* LaAlTe₃ (P3m1): GW (G0W0 from PBE) computed bandgap energy 1.0 eV
* AgInS₂ (Ama2): revTPSS computed bandgap energy 0.0 eV [expt.: AgInS2 (chalcopyrite, I-42d): band gap 1.9 eV (direct, at unspecified low temperature, electroreflectance)]
* ordered GaTe₀.₂₅Se₀.₅S₀.₂₅ (P3m1): GW (G0W0 from PBE) computed bandgap energy 1.4 eV
* ordered Cd₀.₄Zn₀.₆Se₀.₂Te₀.₈ (R3m): SCAN computed bandgap energy 0.8 eV
* AuBiTe₄ (P2/m): GGA-PBEsol computed bandgap energy 0.0 eV
* 51R-SiC (R3m): GFN1-xTB (tight binding) computed bandgap energy 2.3 eV [expt.: SiC (4H polytype, P63mc): band gap 3.26 eV]
* LiLaHfTiO₆ (F4̄3m), under an applied pressure of 5 GPa: r²SCAN computed bandgap energy 3.0 eV
* IrCo5 (Amm2), at 6 GPa: GGA-PBEsol computed bandgap energy 0.0 eV
* HBr (I4mm): GW (G0W0 from PBE) computed bandgap energy 7.1 eV
* Ba2ZrSnO6 (P4/mmm), +3% uniaxial strain along [001]: DFT-LDA computed bandgap energy 1.9 eV [expt.: unstrained BaZr0.5Sn0.5O3 (alloy, Pm-3m): band gap 4.2 eV (UV-vis diffuse reflectance at room temperature)]
* ordered Si₃.₅Ge₁.₅C₂ (R3m), (0001)-plane biaxial strain: -2.25%: GFN1-xTB (tight binding) computed bandgap energy 0.0 eV
* HfGeO₄ (Cmmm), shear strain of +3.6% between the [001] and [100] directions: HSEsol computed bandgap energy 3.2 eV
* rutile SnO2 (P42/mnm), +3.6% shear strain between [001] and [100]: HSE06@PBE computed bandgap energy 2.7 eV [expt.: unstrained SnO2 (P42/mnm): band gap 3.6 eV (300 K, optical)]
* Ni₂GaSb (Pmn2₁): GGA-PBE computed bandgap energy 0.0 eV
* AuAl (Fd3̄m): GGA-PBEsol computed bandgap energy 0.0 eV [expt.: AuAl (monoclinic B31, P21/m): band gap 0 eV (metallic, no gap)]
* α-NaS, (0001)-plane biaxial strain: -1%: HSE06@PBE computed bandgap energy 1.9 eV
* ordered Sc₀.₅In₀.₅N (P4/mmm): GW (G0W0 from LDA) computed bandgap energy 1.6 eV
* CsRbHfCl₆ (F4̄3m): HSE computed bandgap energy 5.6 eV
* sulvanite-type Cu3TaSe4 (P-43m): GGA-PBEsol computed bandgap energy 1.6 eV [expt.: band gap 2.35 eV (sulvanite)]
* In₂GaN₃ (Cc): GGA-PBE computed bandgap energy 0.2 eV
* LuTaO₄ (P4̄m2), under an applied pressure of 3 GPa: PBE0@PBE computed bandgap energy 5.2 eV
* GeSc₂SeTe₃ (Imm2): GGA-PBEsol computed bandgap energy 0.3 eV
* wurtzite MgO (P6₃mc): HSE03 computed bandgap energy 4.8 eV [expt.: MgO (Fm-3m): band gap 7.7 eV (direct, optical)]
* zinc-blende GeC, -2.25% equibiaxial strain in (110), other strain components zero: GW (G0W0 from PBEsol) computed bandgap energy 2.1 eV
* Ba₂HfPbO₆ (P4/mmm): HSEsol computed bandgap energy 1.4 eV
* zinc-blende Si₀.₅Ge₀.₅: B3LYP computed bandgap energy 1.8 eV [expt.: Si0.5Ge0.5 (alloy, amorphous): optical gap 1.45 eV (film, hydrogenated a-Si,Ge:H, about 50 at.% Ge, glow discharge, Tauc plot)]
* Hf₂Si₃C₅ (P3m1): WC computed bandgap energy 1.2 eV
* TiS2 (P-3m1), on the lattice of TiSe2: HSE computed bandgap energy 0.9 eV [expt.: TiS2 (P-3m1): band gap 0.3 eV (give or take 0.1, an indirect gap, at an unstated temperature, by angle-resolved photoemission, on a nearly stoichiometric sample)]
* ordered Mo₀.₅W₀.₅S₂, nanosheet, in-plane uniaxial ε = +4.5%, ⊥ shortest lattice translation: PW91 computed bandgap energy 1.3 eV
* ordered Ga₀.₆Al₀.₄N (I4̄m2): GGA-PBE computed bandgap energy 2.3 eV [expt.: Ga0.6Al0.4N (alloy, wurtzite, P63mc): band gap 4.22 eV (film, 295 K, optical transmission)]
* La₂Pd₃IrSn₄ (P4mm): r²SCAN computed bandgap energy 0.0 eV
* bixbyite Mn₂O₃ (Ia3̄), -0.75% uniaxial strain parallel to [001]: GGA-PBEsol computed bandgap energy 0.0 eV [expt.: Mn2O3 (Ia-3): band gap 1.4 eV (film, optical absorptance)]